DFT results

According to LDA, Cs2SiF6 (Fm-3m) has a V/N of 17.8 Å^3/atom. As measured, it has a volume of 19.52 Å³/atom (diffraction).
According to MEAM (force field), L12 PtFe3 has a V/N of 12.6 Å^3/atom. Measurements on PtFe3 (Pm-3m) find a volume of 12.97 Å³/atom (diffraction).